r²SCAN+U gives Ga₂V₃O₈ (space group C2/c, No. 15) a formation energy of -2.36 eV atom⁻¹.
r2SCAN predicts that Os₇B₃ (space group P6₃mc, No. 186) has a formation energy of 0.10 eV atom⁻¹.
r2SCAN predicts that Ta₂B (ditantalum boride) (space group I4/m, No. 87) (no spin) has a formation energy of -0.59 eV atom⁻¹.
HSE06 gives AgBiOTe (space group P4/nmm) a formation energy of -0.56 eV atom⁻¹.
HSE06 gives Ge₂Te₃ (space group C2/c, No. 15) a formation energy of -0.06 eV atom⁻¹.
r²SCAN+rVV10 gives Hg3CdTe4 (space group P-43m) a formation energy of -0.25 eV atom⁻¹.
r²SCAN+rVV10 predicts that Ba₂Sb (space group Fm3̄m, No. 225) has a formation energy of -1.07 eV atom⁻¹.
r2SCAN gives TaSiAs (space group P4/nmm, No. 129) a formation energy of -0.54 eV atom⁻¹.
Measurements on KCl (Fm-3m) find a formation enthalpy of -2.259 eV/atom (sylvite, 298 K). r²SCAN+rVV10 gives rocksalt potassium chloride (space group Fm3̄m, No. 225) a formation energy of -2.29 eV atom⁻¹.
r²SCAN+rVV10 gives BaSi₆N₈ (space group Imm2, No. 44) a formation energy of -1.38 eV atom⁻¹.
HSE06 predicts that ZrSnO₄ (space group Cmmm, No. 65) has a formation energy of -2.61 eV atom⁻¹.
r2SCAN gives ZrPd₇ (space group P4/mmm, No. 123) a formation energy of -0.46 eV atom⁻¹.
r²SCAN+rVV10 gives Zr₆CuBi₂ (space group P6̄2m, No. 189) a formation energy of -0.39 eV atom⁻¹.
r2SCAN predicts that Ca9Ge3O2 (space group P-3m1) has a formation energy of -1.34 eV atom⁻¹.
r2SCAN gives CaAuO₂ (space group C2/m, No. 12) a formation energy of -1.71 eV atom⁻¹.
HSE06 predicts that Ba3Ga3NbSi2O14 (space group P321) has a formation energy of -2.74 eV atom⁻¹.
r²SCAN+U gives Li₄Ni₃Ti₅O₁₆ (space group P2₁, No. 4) a formation energy of -2.55 eV atom⁻¹.
r2SCAN predicts that Ca6MgAg2 (space group Immm) has a formation energy of -0.17 eV atom⁻¹.
Experimentally, TaS2 (P63/mmc) has a formation enthalpy of -354 kJ/mol (powder, Kubaschewski's thermochemical tables). optB86b-vdW gives 2H-tantalum(IV) sulfide (space group P6₃/mmc, No. 194) a formation energy of -1.13 eV atom⁻¹.
In the lab, MoO2 (P21/c) shows a formation enthalpy of -588.9 kJ/mol (298 K). HSE06 predicts that MoO₂ (molybdenum dioxide) (space group Pnma, No. 62) has a formation energy of -1.91 eV atom⁻¹.
r2SCAN gives Fe5Ir7 (space group Cmmm) a formation energy of -0.06 eV atom⁻¹.
r2SCAN predicts that Sc₆Se₂S₃ (space group C2/m, No. 12) has a formation energy of -1.80 eV atom⁻¹.
r2SCAN gives KLaSiSe4 (space group P21) a formation energy of -1.51 eV atom⁻¹.
r2SCAN predicts that Cd₂SiO₅ (space group Imm2, No. 44) has a formation energy of -1.67 eV atom⁻¹.